Simulation summary

HSEsol gives TiCoNiZn (F-43m) an electronic density of states near the Fermi level (within about 0.2 eV) of 0.629 states/eV per atom, an average Fermi velocity of 3.821 10⁵ m/s, a second-order elastic constant C11 of 103.5 GPa, a second-order elastic constant C12 of 251.2 GPa and a second-order elastic constant C44 of 120.9 GPa. r²SCAN+D3(BJ) predicts that monoclinic NbSn2Se2S4 (C2/m, monoclinic) (under biaxial strain of +1.5% in the (001) plane, other dimensions fixed) has an electronic density of states near the Fermi level (within about 0.2 eV) of 0.246 states/eV per atom, a strain-induced change in total energy of 3.289 meV per atom and a mean in-plane stress σ_∥ (positive = tensile) of 1.408 GPa. hybrid DFT (HSE06) predicts that orthorhombic Mo3Co3Ni2 intermetallic (Pmm2, orthorhombic) (using the Mo3Co3Pt2 cell parameters) has an electronic density of states near the Fermi level (within about 0.2 eV) of 0.491 states/eV per atom, a spin polarization near the Fermi level of 0.27 % and a maximum spin magnetic moment on a single atom of 2.337 μB. TASK predicts that cubic trinickel silicide (Fm-3m, cubic) has an electronic density of states near the Fermi level (within about 0.2 eV) of 0.599 states/eV per atom and an average Fermi velocity of 5.021 10⁵ m/s. hybrid DFT (HSE06) predicts that tetragonal divanadium nitride (P42/mnm, tetragonal) has an electronic density of states near the Fermi level (within about 0.2 eV) of 0.590 states/eV per atom. rev-vdW-DF2 gives trigonal titanium manganese selenide (TiMn2Se6) (P-3m1, trigonal) an electronic density of states near the Fermi level (within about 0.2 eV) of 0.497 states/eV per atom, a spin polarization near the Fermi level of -27.21 % and a maximum spin magnetic moment on a single atom of 2.810 μB. rSCAN predicts that Sr2CuO2ClBr (I4mm) has an electronic density of states near the Fermi level (within about 0.2 eV) of 0.122 states/eV per atom. SCAN predicts that rhombohedral Au2AgSn4 intermetallic (R-3m, rhombohedral) has an electronic density of states near the Fermi level (within about 0.2 eV) of 0.363 states/eV per atom. DFT-LDA predicts that hexagonal LaCuAl intermetallic (P-6m2, hexagonal) has an electronic density of states near the Fermi level (within about 0.2 eV) of 1.121 states/eV per atom and an average Fermi velocity of 2.697 10⁵ m/s. DFT-LDA gives Heusler-type trimanganese silicide (remark: doubtful: the cell isn't fully relaxed) an electronic density of states near the Fermi level (within about 0.2 eV) of 1.211 states/eV per atom, an average Fermi velocity of 1.748 10⁵ m/s, a spin polarization near the Fermi level of 44.71 % and a maximum spin magnetic moment on a single atom of 1.537 μB. As measured, it has an ordered moment of 1.72 μB (for Mn, the larger of two Mn sites' moments, at a low temperature, by neutron diffraction, on a single crystal). TASK predicts that tetragonal Fe3TlCd2 intermetallic (P4/mmm, tetragonal) has an electronic density of states near the Fermi level (within about 0.2 eV) of 0.437 states/eV per atom, a spin polarization near the Fermi level of -48.30 % and a maximum spin magnetic moment on a single atom of 3.141 μB. HISS predicts that tetragonal Zr8Nb intermetallic (I4/mmm, tetragonal) has an electronic density of states near the Fermi level (within about 0.2 eV) of 1.300 states/eV per atom. DFT (PBEsol) predicts that YAgCd (C2/m) has an electronic density of states near the Fermi level (within about 0.2 eV) of 0.617 states/eV per atom. PBEsol+SOC predicts that MnGaSbS (R3m) (remark: not the ground state) has an electronic density of states near the Fermi level (within about 0.2 eV) of 0.157 states/eV per atom, a maximum spin magnetic moment on a single atom of 4.313 μB and a largest absolute orbital contribution to an atom's magnetic moment of 0.002 μB. MS0 gives tetragonal MoIr8 intermetallic (I4/mmm, tetragonal) an electronic density of states near the Fermi level (within about 0.2 eV) of 0.762 states/eV per atom. r²SCAN+SOC predicts that monoclinic La3Cu2Cd4 intermetallic (C2/m, monoclinic) has an electronic density of states near the Fermi level (within about 0.2 eV) of 0.735 states/eV per atom.